DFT results

Within G0W0+BSE, Ba2GeO4 (space group I4/mmm) is found to have a binding energy of the lowest zero-momentum exciton of 0.552 eV, a photon energy of the first optically allowed exciton resonance of 4.426 eV and a BSE refractive index at 589 nm of 2.075. In the lab, Ba2GeO4 (orthorhombic, Pnma) shows a refractive index of 1.87 (at 589 nm, greatest principal value).
ordered K0.5Rb1.5BrClF2 (space group Amm2) was studied in SG4, where its mean clamped-ion dielectric constant equals 2.677 and its n∞ (orientational average) equals 1.636.
Within PBEsol, AlIn3P2AsSb (space group P1) (-1% uniaxial strain along [010]) (remark: without LO-TO splitting) is found to have an ω_max(Γ) of 406 cm⁻¹.
Within AK13, ordered AlP0.5As0.25Sb0.25 (space group R3m) (at 8 GPa) is found to have a calculated E_gap of 0.99 eV.
Within PET-OMat-S (machine-learned potential), CrIr3 (space group Pm-3m) (-1.5% biaxial strain in the (110) plane) (remark: without LO-TO splitting) is found to have an ω_max(Γ) of 195 cm⁻¹.
SnGe6Si (space group P3m1) was studied in PBEsol, where its softest optical mode frequency at q = 0 (negative if unstable) equals 41.05 cm⁻¹.
Within r2SCAN+SOC, ZrPt2S2Se4 (space group Cm) (remark: doubtful: it includes the strain energy of another functional's geometry) is found to have an E_form of -0.82 eV per atom.
Pt4Se3S (space group I-42m) was studied in GW (G0W0@HSE06), where its calculated E_gap equals 1.44 eV.
V2BC (space group Amm2) was studied in PBEsol, where its E_form equals -0.63 eV per atom.
Within HSE06+BSE, TeO2 (space group C2) is found to have a BSE refractive index at 589 nm of 2.567. In the lab, TeO2 (phase not stated) shows a refractive index of 2.26 (at 633 nm, circularly polarised light).
Within LDA, ordered InAs0.75P0.25 (space group Cm) is found to have an average volume per atom of 26.9 Å3/atom.
Within BEEF-vdW, Mn2FeZn (space group P4/mmm) is found to have a softest optical mode frequency at q = 0 (negative if unstable) of 125.7 cm⁻¹.
VSe2 (space group R-3m) was studied in r2SCAN+D3(BJ), where its net magnetization equals 0.36 Bohr magnetons per atom.
CdGa2SiN4 (space group I-42m) (at 10 GPa) was studied in r²SCAN (remark: without LO-TO splitting), where its ω_max(Γ) equals 878 cm⁻¹.
zinc-blende CoN was studied in MACE-MPA-0 (machine-learned potential), where its average volume per atom equals 9.5 Å3/atom.
PbZrO3 (space group R-3c) was studied in LDA (remark: doubtful: it includes the strain energy of another functional's geometry), where its E_form equals -2.79 eV per atom.
Within PET-OMat-S (machine-learned potential), AlB2-type ZrB2 (space group P6/mmm) is found to have an average volume per atom of 10.3 Å3/atom. Experimentally, it has a volume of 10.18 Å³/atom (diffraction).
Within PET-OMat-S (machine-learned potential), BeCN2 (space group I-4m2) (-1% uniaxial strain along [001]) is found to have a softest optical mode frequency at q = 0 (negative if unstable) of 359.6 cm⁻¹.
GaB2P3 (space group P3m1) was studied in HISS, where its me* equals 0.31 m₀.
MgCd2Se2Te (space group Imm2) was studied in HSE06, where its softest optical mode frequency at q = 0 (negative if unstable) equals 45.89 cm⁻¹.
Within PBEsol, WTaC2 (space group Pmm2) is found to have an E_form of -0.24 eV per atom.
TiTaZnC (space group R3m) was studied in PET-MAD-S 1.6 (machine-learned potential), where its E_form equals -0.58 eV per atom.
Within PBEsol, Ba3Sr5Si16 (space group Pm) (remark: doubtful) is found to have a mean clamped-ion dielectric constant of 15.89 and a n∞ (orientational average) of 3.986.
Within optPBE-vdW, B2 KH (+1.2% biaxial strain in the (001) plane) is found to have an average volume per atom of 20.0 Å3/atom. In experiments on unstrained KH (Fm-3m), the volume is 23.15 Å³/atom (diffraction).